[TPSS] TiPt (#123), on the lattice of PtFe: theoretical bandgap energy = 0.0 eV
[HSE06@PBE] AlGaIn6N8 (#6), at 12 GPa: theoretical bandgap energy = 1.2 eV
[revPBE] BC8 Ge, at 4 GPa: theoretical bandgap energy = 0.0 eV
[HSE06@PBE] HfLi2O3 (#12), +1% biaxial strain in the (001) plane: theoretical bandgap energy = 6.0 eV
[rev-vdW-DF2] W2SeTe3 (#156): theoretical bandgap energy = 0.7 eV
[PBEsol] 1T-CrSe2, +3% uniaxial strain along [11-20]: theoretical bandgap energy = 0.0 eV; vs expt.: CrSe2 (1H (trigonal prismatic) monolayer, P63/mmc): band gap 0.75 eV (monolayer, film, nanostructure, scanning tunneling spectroscopy)
[GW (G0W0@PBE)] CdMg2ZnS3Se (Cm), +2.4% biaxial strain in the (001) plane: theoretical bandgap energy = 3.1 eV
[r2SCAN0] hexagonal CdTe: theoretical bandgap energy = 2.4 eV; vs expt.: CdTe (P63mc): band gap 1.47 eV (film, UV-Vis absorption)
[HSE06@PBE] AlGaAg2S4 (#82): theoretical bandgap energy = 2.5 eV
[HSE06@PBE] defect chalcopyrite Ga2ZnSe4, +3% biaxial strain in the (001) plane: theoretical bandgap energy = 2.0 eV; vs expt.: unstrained Ga2ZnSe4 (defect chalcopyrite, I-4): band gap 2.2 eV (298 K, approximate)
[B3LYP] HfTeF2 (#123), +1% biaxial strain in the (001) plane: theoretical bandgap energy = 1.0 eV
[HSE06] Ge3Si3N8 (#174): theoretical bandgap energy = 4.7 eV
[GW (G0W0@LDA)] PbGeC2 (#115): theoretical bandgap energy = 0.9 eV
[PBE+D3(BJ)] In8Te2Se3S3 (#6), +1% biaxial strain in the (001) plane: theoretical bandgap energy = 0.3 eV
[r2SCAN+D3(BJ)] SnAsBr (#156): theoretical bandgap energy = 0.6 eV
[HSE06@PBE] Sn3N4 (I-43d): theoretical bandgap energy = 1.0 eV; vs expt.: Sn3N4 (γ, spinel, Fd-3m): band gap 1.55 eV